Computed values

A Sb-on-Te substitution (site 1 of 2) in triclinic InGaSeTe (space group P1) (site fraction 1/8) was studied in PBE+D3(BJ), where its lattice constant a equals 4.060 Å, its lattice constant b equals 7.096 Å, its lattice constant c equals 8.740 Å, its mean distance from the doped site to its 3 nearest neighbours equals 2.733 Å and its change in volume per atom equals -0.998 %.
monoclinic W<sub>3</sub>MoSe<sub>4</sub>Te<sub>4</sub> (space group Cm) was studied in PBE+D3(BJ), where its lattice constant a equals 27.29 Å, its lattice constant b equals 3.388 Å and its lattice constant c equals 5.862 Å.
Within DFT-PBEsol, trigonal ordered In<sub>0.5</sub>Ga<sub>0.5</sub>N (space group P3m1) is found to have a lattice constant a of 3.356 Å and a lattice constant c of 5.503 Å.
Within DFT (r2SCAN), wurtzite MgS (space group P63mc) is found to have a lattice constant a of 4.022 Å and a lattice constant c of 6.447 Å.
Within DFT-PBEsol, CaSnO3 (space group R-3) is found to have a lattice constant a of 5.506 Å, a lattice constant c of 15.23 Å, a density of 5.151 g/cm³, a mean distance to the nearest neighbour of 2.106 Å and a shortest distance between two atoms of 2.062 Å. In the lab, it shows a = 5.487, c = 15.287 Å (diffraction). In the lab, CaSnO3 (perovskite type, Pnma) shows a density of 5.572 g/cm³ (X-ray cell volume).
In2GaP2Sb (space group P3m1) was studied in DFT-PBEsol, where its lattice constant a equals 4.193 Å and its lattice constant c equals 10.39 Å.
Within DFT-PBEsol, a N-on-O substitution (next to 3 Al) in monoclinic ZnSnAl<sub>4</sub>O<sub>8</sub> (space group C2/m) (dopant: N, 6.25%) is found to have a lattice constant a of 10.11 Å, a lattice constant b of 5.971 Å, a lattice constant c of 5.817 Å, a mean distance from the doped site to its 3 nearest neighbours of 1.923 Å and a change in volume per atom of -1.169 %.
Within DFT-PBEsol, a Zr-on-Ti substitution (site 2 of 2) in rhombohedral ordered Hf<sub>0.25</sub>Ti<sub>0.75</sub>N (space group R-3m) (site fraction 1/12) is found to have a lattice constant a of 3.056 Å, a lattice constant c of 29.72 Å, a mean distance from the doped site to its 6 nearest neighbours of 2.198 Å and a change in volume per atom of 1.778 %.
monoclinic Ta<sub>3</sub>VO<sub>10</sub> (space group Pm) was studied in DFT (r2SCAN), where its lattice constant a equals 3.896 Å, its lattice constant b equals 3.791 Å, its lattice constant c equals 12.72 Å and its β of the conventional cell equals 90.50 °.
monoclinic HfVSe<sub>4</sub> (space group P2/m) was studied in PBE+D3(BJ), where its lattice constant a equals 5.922 Å, its lattice constant b equals 3.536 Å, its lattice constant c equals 6.145 Å, its density equals 7.037 g/cm³, its mean distance to the nearest neighbour equals 2.552 Å and its β of the conventional cell equals 90.09 °.
Within DFT-PBE, an O-on-N substitution (next to 3 Hf and 3 Zr) in trigonal HfZrTiN<sub>3</sub> (space group P3m1) (site fraction 1/12) is found to have a lattice constant a of 3.170 Å, a lattice constant c of 7.714 Å, a mean distance from the doped site to its 6 nearest neighbours of 2.327 Å and a change in volume per atom of 0.108 %.
Within DFT-PBE, a Cd-on-Au substitution in monoclinic AuCu<sub>3</sub>Sn<sub>4</sub> (space group C2/m) (site fraction 1/4) is found to have a lattice constant a of 12.81 Å, a lattice constant b of 4.294 Å, a lattice constant c of 7.381 Å, a mean distance from the doped site to its 8 nearest neighbours of 2.878 Å and a change in volume per atom of 1.205 %.
Within DFT-PBE, a sheet of GeSb2Se2Te2 is found to have a lattice constant a of 4.130 Å and a height between the outermost atoms of 10.84 Å.
Within DFT-PBE, a Fe-on-Rh substitution (8-fold site) in orthorhombic Ru<sub>2</sub>Rh<sub>3</sub>CoAl<sub>6</sub> (space group Pmmm) (dopant: Fe, 8.33%) is found to have a lattice constant a of 3.003 Å, a lattice constant b of 4.192 Å, a lattice constant c of 12.57 Å, a mean distance from the doped site to its 8 nearest neighbours of 2.580 Å and a change in volume per atom of -0.299 %.
Within DFT (r2SCAN), B substituting for C (4-fold site) in WSiC2 (space group R3m) (1 in 14) is found to have a lattice constant a of 3.108 Å, a lattice constant c of 16.82 Å, a mean distance from the doped site to its 4 nearest neighbours of 2.078 Å and a change in volume per atom of 0.804 %.
Within DFT-PBEsol, a 2D slab of AsSbSTe<sub>2</sub> (+1.5% in-plane biaxial strain) is found to have a lattice constant a of 4.058 Å and a height between the outermost atoms of 6.752 Å.
Within PBE+D3(BJ), an I-on-Te substitution (next to 3 Bi) in rhombohedral BiSbSeTe<sub>2</sub> (space group R3m) (12.5% I doping, +1.5% biaxial strain in the (0001) plane) is found to have a lattice constant a of 4.306 Å, a lattice constant c of 29.23 Å, a mean distance from the doped site to its 3 nearest neighbours of 3.195 Å and a change in volume per atom of 0.700 %.
Within DFT (r2SCAN), a Cd-on-Au substitution in hexagonal YAuSn (space group P6<sub>3</sub>mc) (dopant: Cd, 25%) is found to have a lattice constant a of 4.724 Å, a lattice constant c of 7.405 Å, a mean distance from the doped site to its 7 nearest neighbours of 2.989 Å and a change in volume per atom of 1.283 %.
A S-on-As substitution (site 2 of 3) in orthorhombic In<sub>3</sub>Ga<sub>3</sub>PAs<sub>5</sub> (space group Pmm2) (dopant: S, 10%) was studied in DFT (r2SCAN), where its lattice constant a equals 4.131 Å, its lattice constant b equals 12.48 Å, its lattice constant c equals 5.866 Å, its mean distance from the doped site to its 4 nearest neighbours equals 2.574 Å and its change in volume per atom equals 0.563 %.
Within DFT-PBE, orthorhombic ordered Ge<sub>0.5</sub>Si<sub>0.5</sub>O<sub>2</sub> (space group Cmmm) (+1.6% (001) epitaxial strain, {001} in tetragonal indexing) is found to have a lattice constant a of 6.224 Å, a lattice constant b of 6.301 Å and a lattice constant c of 2.776 Å.
Within DFT-PBEsol, Nb3MoCrN5 (space group P3m1) is found to have a lattice constant a of 2.883 Å and a lattice constant c of 13.88 Å.
orthorhombic Ta<sub>3</sub>CN<sub>2</sub> (space group Pmm2) was studied in DFT (r2SCAN), where its lattice constant a equals 2.927 Å, its lattice constant b equals 9.058 Å and its lattice constant c equals 5.281 Å.
A F-on-O substitution (6-fold site) in tetragonal BaFe<sub>2</sub>PbO<sub>6</sub> (space group P4/mmm) (dopant: F, 16.7%) was studied in DFT-PBEsol, where its lattice constant a equals 3.847 Å, its lattice constant c equals 8.107 Å, its mean distance from the doped site to its 2 nearest neighbours equals 2.192 Å and its change in volume per atom equals 3.114 %.
Within DFT-PBEsol, a Ti-on-Ta substitution in hexagonal ordered Ta<sub>0.5</sub>Nb<sub>0.5</sub>P (space group P-6m2) (site fraction 1/9) is found to have a lattice constant a of 3.285 Å, a lattice constant c of 6.637 Å, a mean distance from the doped site to its 6 nearest neighbours of 2.505 Å and a change in volume per atom of -0.079 %.
LiF (space group Pm-3m) was studied in DFT-PBEsol, where its lattice constant a equals 2.518 Å, its density equals 2.699 g/cm³, its mean distance to the nearest neighbour equals 2.180 Å and its mean distance from Li to its 8 nearest neighbours equals 2.180 Å. Measurements on LiF (Fm-3m) find a density of 2.639 g/cm³ (298 K, given as specific gravity).
Within DFT-PBEsol, rhombohedral ScInGa<sub>2</sub>O<sub>6</sub> (space group R3) is found to have a lattice constant a of 5.210 Å and a lattice constant c of 13.90 Å.
Ca substituting for Na in NaHF2 (space group I4/mcm) (1 in 8) was studied in DFT-PBEsol, where its lattice constant a equals 5.270 Å, its lattice constant c equals 6.181 Å, its mean distance from the doped site to its 8 nearest neighbours equals 2.364 Å and its change in volume per atom equals 8.337 %.
Within DFT-PBEsol, Mo substituting for Nb in Hf3Nb2Al3 (space group P63/mcm) (1 in 8) is found to have a lattice constant a of 8.000 Å, a lattice constant c of 5.273 Å, a mean distance from the doped site to its 8 nearest neighbours of 2.700 Å and a change in volume per atom of -0.579 %.
Within DFT-PBEsol, a N-on-O substitution (site 4 of 4) in orthorhombic MgTa<sub>2</sub>O<sub>6</sub> (magnesium ditantalate) (space group Pmn2<sub>1</sub>) (site fraction 1/24) is found to have a lattice constant a of 7.536 Å, a lattice constant b of 5.479 Å, a lattice constant c of 5.169 Å, a mean distance from the doped site to its 2 nearest neighbours of 2.000 Å and a change in volume per atom of 0.637 %.
CuAl2-type iron hemiboride was studied in DFT-PBEsol, where its lattice constant a equals 5.008 Å, its lattice constant c equals 4.179 Å, its density equals 7.763 g/cm³, its mean distance to the nearest neighbour equals 2.124 Å and its shortest distance between two atoms equals 2.089 Å. Measurements on it find a = 5.109, c = 4.248 Å (CuAl2 type) and a density of 7.43 g/cm³.
Within DFT-PBEsol, monoclinic Sc<sub>2</sub>InN<sub>3</sub> (space group P2<sub>1</sub>/m) is found to have a lattice constant a of 5.518 Å, a lattice constant b of 3.216 Å, a lattice constant c of 7.842 Å, a density of 5.888 g/cm³, a mean distance to the nearest neighbour of 2.222 Å and a β of the conventional cell of 90.50 °.
Within PBE+D3(BJ), an In substitutional on Mo (In_Mo) (site 1 of 3) in orthorhombic Mo3ReSe8 (space group Pmm2, no. 25) (substitution level 1/6) is found to have a lattice constant a of 3.362 Å, a lattice constant b of 12.41 Å, a lattice constant c of 5.774 Å, a mean distance from the doped site to its 6 nearest neighbours of 2.677 Å and a change in volume per atom of 2.388 %.